Simulation summary

crystal, space group, system, lab value, theory, remark, result
In1 Te1, -, "Cd-on-In substitution in a sheet, 1 in 18", -, PET-OMat-S (machine-learned potential), -, substitutional energy 0.33 eV
ordered In0.8Ga0.2Sb, I-4m2, "(100) surface plane, 7.0 Å film", -, PBE, -, surface energy γ 0.40 J/m^2
ordered In0.75Ga0.25Te0.75Se0.25, Immm, -, -, r²SCAN, -, volume 27.9 Å3/atom
zinc-blende ZnS, F-43m, "(110) surface, 7.6 Å film", -, PBEsol, -, average nearest-neighbor distance 2.266 Å; slab thickness d between the centres of the outermost atoms 6.000 Å; closest atom–atom distance 2.250 Å
α′-Ag3In, -, "(111) surface plane, 7.3 Å film", -, PBE, -, surface energy γ 0.60 J/m^2
hexagonal NbB2, -, "Zr-on-Nb substitution, 1 in 8", -, r2SCAN+D3(BJ)-ATM, -, substitutional energy -0.89 eV
Bi2 In1 Sb1 Te6, Cm, "free-standing 2D crystal, 1 layer", -, LDA, -, electron effective mass m* 0.31 m0
Ir1 Ru1, P-3m1, -, -, PBEsol, -, a-axis lattice constant 2.710 Å; c-axis length 8.617 Å; ρ_calc 17.77 g/cc; average nearest-neighbor distance 2.628 Å; closest atom–atom distance 2.598 Å
beta-ZrNCl, -, "free-standing 2D crystal, 1 layer", "bulk ZrNCl (R-3m): smallest direct gap 3.4 eV (at an unstated temperature, by optical absorption)", LDA, -, theoretical direct band gap 2.077 eV
argutite (GeO2), -, "(100) surface plane, 6.7 Å film", -, WC, doubtful: it includes the strain energy of another functional's geometry, surface energy γ 1.01 J/m^2
ordered Al1.5Ga0.5O3, R3, "neutral O vacancy (site 1 of 2), 40-atom cell, from the pure elements", -, PBE, -, defect formation enthalpy ΔHf 5.29 eV
ordered In0.5Ga0.5N, P3m1, "O-on-N substitution (site 2 of 6), 1 in 18", -, PBE, -, substitutional energy -2.39 eV
Pd1 Sn4, Ccce, "(110) surface plane, 8.6 Å film", -, r²SCAN, -, surface energy γ 0.52 J/m^2
ordered Hf0.75Zr0.25Se2, P-3m1, "I-on-Se substitution (site 3 of 4), 1 in 24", -, PBE+D3(BJ), -, substitutional energy 0.26 eV
ordered Mg0.2Cd0.8Se0.4Te0.6, I-4m2, "(100) surface plane, 9.0 Å film", -, PBEsol, -, ionization energy 5.36 eV
Cd2 Hg1 Mg2 Te6 Zn1, C2, -, -, PET-MAD-S 1.6 (machine-learned potential), -, transverse sound velocity vt of the polycrystalline aggregate 1.646 km s⁻¹; Debye temperature ΘD from the average sound velocity 170.4 K
ordered In0.5Al0.5N, I-42d, "(110) surface plane, 6.6 Å film", "In0.5Al0.5N (alloy, wurtzite, P63mc): optical gap 2.56 eV (film, sputtered on sapphire, degenerate n-type 10^20-10^21 cm-3, Burstein-Moss shifted)", HSE06, -, theoretical electronic band gap 2.08 eV
S2 Se4 Sn3, Cm, "free-standing 2D crystal, 2 layers", -, PBE+D3(BJ), doubtful, EA 5.14 eV
Mn1 Ni1 S2, R-3m, -, -, PET-OMat-S (machine-learned potential), without LO-TO splitting, highest Γ-point phonon frequency 274 cm^-1
Ca2 Cl3 F1, Pn-3m, -, -, PBEsol, -, ⟨ε∞⟩ 3.022; mean long-wavelength refractive index 1.738; birefringence Δn (ne − no) 0.000
Mo3Se2S4, -, sheet, -, HSE06, -, EA 4.03 eV
SiO2, I41/amd, -, "SiO2 (P42/mnm): optical gap 8.75 eV (single crystal, 290 K, optical absorption threshold)", PBEsol, -, theoretical direct band gap 6.424 eV
La2YScO6, R3, -, -, PBE, -, E_f -3.47 eV atom⁻¹
NbSSe, P63mc, -, -, PBE+D3(BJ), -, a-axis lattice constant 3.358 Å; c-axis length 12.28 Å; ρ_calc 5.651 g/cc; average nearest-neighbor distance 2.505 Å; mean spacing of neighbouring layers 6.138 Å